DFT results

| compound | space group | system | functional | remark | result | observed |
|---|---|---|---|---|---|---|
| Al₂Pd₄YCa | P6̄m2 | Ta_Y, site fraction 1/4 | DFT-r2SCAN | - | unit-cell edge length a 4.318 angstrom; unit cell dimension c 9.240 angstrom; ⟨d⟩ from the doped site to its 8 NNs 2.814 angstrom; volumetric strain based on volume per atom -2.297 % | - |
| Pb2CN2Cl2 | C2/m | - | DFT-r2SCAN | - | modulus of rigidity (Hill average) 15.03 GPa; E_VRH 40.07 GPa; VRH Poisson's ratio 0.333; longitudinal wave speed cL in a polycrystal 3.214 km s⁻¹; polycrystalline transverse sound velocity 1.609 km s⁻¹; θD from elastic constants 193.4 K | - |
| Na2LiPSe4 | I-4 | (100) surface, 3.6 Å film | DFT-HSE06 | - | conduction band minimum below the vacuum level 3.10 eV | - |
| rutile germanium(IV) oxide | P4₂/mnm | Te_Ge, site fraction 1/16 | DFT-HSE06 | - | calculated largest energy gap near the Fermi level 1.980 eV; calculated energy gap between occupied and unoccupied states 1.980 eV | undoped GeO2 (rutile, P42/mnm): band gap = 4.68 eV |
| CrMn₂CGe | I4/mcm | - | HSE03 | - | magnetic moment per atom 1.53 μ_B/atom | - |
| MoV₂O₆ | P4₂/mnm | (100) facet, 9.3 Å slab | DFT-HSE06 | - | ionisation energy 6.13 eV | - |
| Sn₆InRh₄ | I4̄2m | (001) facet, 14.5 Å slab | MS1 | doubtful: it includes the strain energy of another functional's geometry | surface energy σ 1.05 J/m^2 | - |
| In₂CuLiSe₄ | I4̄2m | - | DD-PBE0 | - | calculated largest energy gap near the Fermi level 1.158 eV; calculated energy gap between occupied and unoccupied states 1.158 eV | In2CuLiSe4 (alloy, I-42d): band gap = 1.5 eV |
| InCu₅Au₆ | P2/m | (001) facet, 13.3 Å slab | DFT-PBEsol | - | vacuum work function 5.08 eV | - |
| Ba5Au2O8 | I4/mmm | neutral O interstitial, 30-atom cell | mBEEF | doubtful: the moment doesn't fit the electron count, so bands are partly filled on this k-mesh | total magnetization of the cell 1.796 Bohr magnetons; largest single-site spin moment (m_max) 0.685 Bohr magnetons | - |
| Nb2MoNi | P4/mmm | - | DFT-PBEsol | - | second-order elastic constant C13 144.4 GPa; second-order elastic constant C33 329.4 GPa; second-order elastic constant C44 49.96 GPa; VRH Poisson's ratio 0.366; longitudinal wave speed cL in a polycrystal 5.681 km s⁻¹; polycrystalline transverse sound velocity 2.609 km s⁻¹ | - |
| Ni₆SiS₂ | I4mm | Ga_Si, site fraction 1/4 | DFT-HSE06 | doubtful: the cells may differ in a second way, such as a distortion that only some of them made, so their differences needn't come from the stated change | DOS near EF (about ±0.4 eV) 0.369 states/eV per atom | - |
| In₃RhIr₂Mg₃ | P6̄2m | (101̄0) facet, 19.9 Å slab | DFT-PBEsol | - | surface energy σ 1.42 J/m^2 | - |
| indium monobismuthide | - | (010)-cut slab, approximately 8 Å thick, indexed in the unit cell of the ordered structure | TASK | doubtful: the run may have ended in a false, metastable or unconverged electronic or spin state | DOS near EF (about ±0.2 eV) 0.551 states/eV per atom | - |
| PtTaSSe₃ | P3m1 | Cl_Se (site 3 of 3), site fraction 1/12 | r2SCAN+D3(BJ) | - | unit-cell edge length a 3.553 angstrom; unit cell dimension c 11.76 angstrom; ⟨d⟩ from the doped site to its 3 NNs 2.546 angstrom; volumetric strain based on volume per atom -0.871 % | - |
| InAl3As2Sb2 | P3m1 | - | DFT-r2SCAN | - | formation energy from the elements -0.34 eV atom⁻¹ | - |
| InSbS4 | P2/m | sheet, 1 layer | rev-vdW-DF2 | - | cleavage energy 0.30 J/m^2 | - |
| B₃AlNAs₂P | Amm2 | - | MGGAC | - | electron effective mass 0.33 m0 | - |
| La9Ga4 | I4/m | (101) surface, 9.3 Å film | DFT-HSE06 | - | DOS near EF (about ±0.2 eV) 0.856 states/eV per atom | - |
| rutile iridium(IV) oxide | - | (100) facet, 4.5 Å slab | DFT-r2SCAN | - | vacuum work function 6.12 eV | - |
| C15 TiCo2 | Fd-3m | In substituting for Ti, 1 in 8 | DFT-HSE06 | - | substitution energy 0.94 eV | - |
| Ag₅ZrSc₄ | P4/mmm | (110) facet, 7.1 Å slab | r2SCAN+D3(BJ)-ATM | - | surface energy σ 1.45 J/m^2 | - |
| MoAgLiO₄ | I4̄ | - | PET-MAD-S 1.6 (machine-learned potential) | - | bulk modulus B 43 GPa | - |
| Hf₂TiCr₂N₅ | R3̄m | V_Ti[0], vs. pure elements, 40 atoms/cell | DFT-r2SCAN | - | defect formation enthalpy ΔHf 2.44 eV | - |